Q: What does GGA-PBEsol give for Pb2GaVO6 (P4/mmm, tetragonal)?
A: The volume is 11.6 Å³ per atom.

Q: What does LDA give for GaAlN2 (P4/mmm) (-3% uniaxial strain along [001])?
A: The computed smallest direct gap is 2.200 eV.

Task: estimate the CHGNet 0.3.0 (machine-learned potential) result for SiO2 (Imma) (+1.6% biaxial strain in the (100) plane).
Answer: lowest optical phonon at the zone centre (negative if imaginary) 75.48 cm⁻¹

Task: estimate the LAK result for La6CdInC2 (P4/mmm, tetragonal) (remark: doubtful: it includes the strain energy of another functional's geometry).
Answer: formation energy -0.33 eV per atom

Task: estimate the WC result for ScMn4Al8 (I4/mmm).
Answer: computed band gap 0.00 eV

Q: What does GFN1-xTB (tight binding) give for 3R-WS2 (uniaxially strained by -1.6% along [11-20])?
A: The volume is 16.8 Å³ per atom.
In the lab, unstrained WS2 (R3m) shows a volume of 17.74 Å³/atom (diffraction).

Q: What does rev-vdW-DF2 give for ordered Sn0.5Ge0.5S (P4mm, tetragonal) (remark: doubtful: the gap is so narrow that the bands may be inverted)?
A: The hole mass (harmonic mean over directions) is 0.407 m_e.

Task: estimate the HSE06@PBE result for elpasolite Cs2LiYCl6 (uniaxially strained by -0.8% along [001]).
Answer: computed band gap 6.55 eV
Experimentally, unstrained Cs2LiYCl6 (Fm-3m) has a band gap of 7.5 eV (estimate from optical spectroscopy).

Q: What does MACE-MPA-0 (machine-learned potential) give for Ta2WN3 (P3)?
A: The lowest optical phonon at the zone centre (negative if imaginary) is 63.11 cm⁻¹.

Task: estimate the MACE-MPA-0+D3(BJ) (machine-learned potential) result for In4Ga2P3Sb3 (Cm).
Answer: volume 27.8 Å³ per atom

Q: What does HSE give for Cu2ZnGeTe4 (I-4, tetragonal) (biaxial ε∥ = +0.8%, (001) plane)?
A: The computed band gap is 0.48 eV.

Q: What does r²SCAN+D3(BJ) give for GeO2 (P6222) (on the lattice of TiO2)?
A: The lowest optical phonon at the zone centre (negative if imaginary) is 101.0 cm⁻¹, the mean electronic relative permittivity is 2.808, the long-wavelength refractive index (mean over directions) is 1.676 and the birefringence (extraordinary less ordinary index) is 0.018.
As measured, unstrained GeO2 (P42/mnm) has an electronic permittivity of 4.1 (in the basal plane). As measured, unstrained GeO2 (hexagonal, P3121) has a size of the birefringence of 0.04. As measured, unstrained GeO2 (quartz, P3121) has a refractive index of 1.735.

Task: estimate the GGA-PBE result for La2YAlO6 (P4/mmm).
Answer: density 5.950 g/cm³, mean distance to the nearest neighbour 2.126 Å, lattice constant a 4.145 Å, lattice constant c 7.957 Å and mean distance from the Y site to its 6 nearest neighbours 2.114 Å

Task: estimate the LAK result for SnPb2SiGe4 (Amm2) (+1.5% biaxial strain in the (010) plane, other dimensions held).
Answer: computed band gap 0.00 eV

Q: What does GGA-PBE give for PbCdS2 (P3m1)?
A: The volume is 30.7 Å³ per atom.

Task: estimate the SevenNet-0 (machine-learned potential) result for Ba2ScTaO6 (P4/mmm).
Answer: volume 14.4 Å³ per atom

Task: estimate the GGA-PBEsol result for Na2Zn2CS (P4mm, tetragonal).
Answer: electron effective mass 0.16 electron masses

Q: What does PET-OMat-S+D3(BJ) (machine-learned potential) give for ordered W0.75Mo0.25SeTe (Pmm2, orthorhombic)?
A: The bulk modulus is 52 GPa.

Task: estimate the PET-OMat-S (machine-learned potential) result for Mo3RuPt2Si3 (P3m1, trigonal).
Answer: volume 16.9 Å³ per atom

Task: estimate the Stillinger-Weber (force field) result for Cd4ZnSe2Te3 (Imm2).
Answer: shear modulus (Hill average) 23.19 GPa, Young's modulus (Hill average) 59.97 GPa, Poisson's ratio (Hill average) 0.293, longitudinal speed of sound in a polycrystal 3.696 km/s, transverse speed of sound in a polycrystal 2.000 km/s and elastic Debye temperature 213.3 K

Q: What does vdW-DF-cx give for SiGe (P3m1)?
A: The computed band gap is 0.50 eV.
Experimentally, Si0.5Ge0.5 (alloy, amorphous) has an optical gap of 1.43 eV (film, hydrogenated a-Si,Ge:H, about 50 at.% Ge, magnetron sputtered, Tauc plot).

Q: What does r²SCAN give for Cd3FeCoO6 (R-3c, rhombohedral)?
A: The magnetic moment is 0.00 μB per atom.

Task: estimate the PET-MAD-S 1.6 (machine-learned potential) result for Pt5TlPb (P4/mmm, tetragonal).
Answer: shear modulus (Hill average) 36.41 GPa, Young's modulus (Hill average) 100.8 GPa, elastic constant C11 185.2 GPa, elastic constant C12 130.0 GPa, elastic constant C13 127.6 GPa and elastic constant C33 168.8 GPa

Q: What does MACE-MPA-0 (machine-learned potential) give for naquite (FeSi) (P = 4 GPa)?
A: The volume is 10.5 Å³ per atom.

Task: estimate the r²SCAN result for Nb3V3C4 (P4mm, tetragonal) (P = 2.5 GPa).
Answer: lattice constant a 3.103 Å, lattice constant c 12.19 Å, density 6.788 g/cm³, mean distance to the nearest neighbour 2.032 Å and mean distance from the V site to its first shell of neighbours 2.084 Å

Task: estimate the LDA result for SrAu5 (P6/mmm, hexagonal) (uniaxially strained by -0.75% along [0001]).
Answer: volume 20.4 Å³ per atom
As measured, unstrained SrAu5 (P6/mmm) has a volume of 21.10 Å³/atom (diffraction).

Task: estimate the LDA result for Cd3Mg3S5Se (P3m1, trigonal).
Answer: hole mass (harmonic mean over directions) 0.487 m_e

Q: What does PET-MAD-S 1.6 (machine-learned potential) give for Mg3PAs (Cmme, orthorhombic)?
A: The volume is 22.4 Å³ per atom.

Q: What does PET-MAD-S 1.6 (machine-learned potential) give for CdAl3 (P-6m2, hexagonal)?
A: The lowest optical phonon at the zone centre (negative if imaginary) is 53.86 cm⁻¹.

Task: estimate the GGA-PBE result for CaGaAl2As (P3m1, trigonal) (uniaxially strained by -2% along [0001]).
Answer: density of states within about 0.2 eV of the Fermi level 0.236 states/eV per atom, energy relative to the unstrained cell 2.118 meV/atom and uniaxial stress, positive in tension -1.392 GPa

Q: What does PET-OMat-S+D3(BJ) (machine-learned potential) give for CaCdCl4 (C2/m, monoclinic)?
A: The lowest optical phonon at the zone centre (negative if imaginary) is 50.96 cm⁻¹.

Task: estimate the r²SCAN result for ordered Hf0.25Zr0.25Ti0.5O2 (Cmm2, orthorhombic) (uniaxially strained by +1% along [100]).
Answer: computed smallest direct gap 2.835 eV